Computed values

HSE06@PBE gives the (100) surface of BaHCl (P4/nmm) (6.5 Å film) a calculated E<sub>gap</sub> of 4.15 eV.
optB88-vdW predicts that Mo<sub>4</sub>Re(100) (C2/m) (19.1 Å thick) has a calculated E<sub>gap</sub> of 0.00 eV.
hybrid DFT (HSE06) predicts that ordered Cd<sub>0.5</sub>Hg<sub>0.5</sub>Te(11-20) (P3m1) (11.5 Å thick) has a calculated E<sub>gap</sub> of 1.58 eV.
DFT-PBEsol predicts that α-HGaO2 (Pnma) has a calculated E<sub>gap</sub> of 3.66 eV. As measured, HGaO2 (α, Pnma) has an optical gap of 5.27 eV (direct allowed transition, sol-gel dip-coated film on quartz, UV-VIS absorption).
DFT-PBEsol predicts that CuPt-ordered In<sub>0.5</sub>Ga<sub>0.5</sub>As(11-20) (6.2 Å thick) has a calculated E<sub>gap</sub> of 0.27 eV. In experiments on bulk In0.5Ga0.5As (alloy, F-43m), the band gap is 0.81 eV.
LDA (VWN) gives the (100) surface of GaSb (gallium antimonide) (I-4m2) (13.6 Å thick) a calculated E<sub>gap</sub> of 0.00 eV. As measured, bulk GaSb (F-43m) has a band gap of 0.8 eV (80 K, optical absorption edge).
HSE06@PBE predicts that BiYO2Te (I4mm) has a calculated E<sub>gap</sub> of 1.61 eV.
DFT-PBE predicts that the (11-20) surface of HfMoCN (P3m1) (8.8 Å film) has a calculated E<sub>gap</sub> of 0.00 eV.
DFT-PBE gives the (001) surface of B20 RhGe (P213) (4.9 Å film) a calculated E<sub>gap</sub> of 0.00 eV. In the lab, bulk RhGe (P213) shows a band gap of 0 eV (metallic, no gap).
HSE06@PBE gives cubic aluminum phosphide a calculated E<sub>gap</sub> of 2.30 eV. When AlP (F-43m) is measured, the band gap is 2.45 eV (300 K).
DFT-PBEsol gives CuCrS<sub>2</sub> (copper chromium disulfide) (R3m) (remark: doubtful: the gap is so narrow that the bands may be crossed or inverted) a calculated E<sub>gap</sub> of 0.10 eV. Experiment gives CuCrS2 (R3m) a band gap of 0.83 eV (nanostructure, UV-vis-NIR absorption).
DFT-PBEsol gives YNbO<sub>4</sub> (yttrium niobate) (P2/c) a calculated E<sub>gap</sub> of 3.40 eV. As measured, YNbO4 (C2/c) has a band gap of 4.1 eV (powder, absorption edge and luminescence excitation).